Simulation summary

formula  space group  system  experiment  theory  result
Li$_4$Pt$_3$Si  R32, rhombohedral  Sn on the Si site (Sn$_{Si}$), 1 in 4  -  MS0  N(E) within ~0.4 eV of E$_F$ 0.256 states/eV per atom
YZr$_5$In$_6$  Immm, orthorhombic  (001) slab, 13.4 Å film  -  r2SCAN+D3(BJ)-ATM  N(E) within ~0.2 eV of E$_F$ 0.808 states/eV per atom
ordered CuIn$_{1.5}$Ga$_{0.5}$  P-4m2, tetragonal  neutral In antisite on the Ga site (In$_{Ga}$), 24-atom cell, from the pure elements  -  SevenNet-l3i5 (machine-learned potential)  ΔE$_f$ 0.06 eV
Zn4SeTe3  Cm  -  -  DFT-HSE06  theoretical E$_{gap}$ 1.84 eV
CuCdHgAlS4  I-4  -  -  DFT-PBEsol  elastic stiffness constant C$_{33}$ 90.17 GPa; elastic stiffness constant C$_{44}$ 34.35 GPa; highest Gamma-point phonon wavenumber of the calculated cell 434.9 cm^-1; ΔH$_{mix}$ relative to CuHg$_2$AlS$_4$ (I-4) and CuCd$_2$AlS$_4$ (I-4) -0.167 meV/atom; Poisson's ratio (Hill) 0.351; polycrystalline longitudinal elastic wave velocity v$_l$ 4.523 km/s
LaAlGeO5  #15  neutral aluminum vacancy, supercell of 48 atoms  -  DFT-PBEsol  total spin moment per cell 1 μ_B; maximum local spin moment 0.537 μ_B
ordered Cd$_{0.5}$Zn$_{0.5}$Se  R3m, rhombohedral  -  -  Stillinger-Weber (force field)  atomic volume 25.1 A^3/atom
CoPt$_3$  P4/mmm, tetragonal  -  CoPt3 (Pm-3m): ordered moment = 1.64 μB (for Co, polarized neutron diffraction)  DFT-PBEsol  elastic stiffness constant C$_{12}$ 147.6 GPa; elastic stiffness constant C$_{13}$ 209.3 GPa; elastic stiffness constant C$_{33}$ 359.9 GPa; elastic stiffness constant C$_{44}$ 113.8 GPa; maximum local spin moment 1.945 μ_B; Poisson's ratio (Hill) 0.331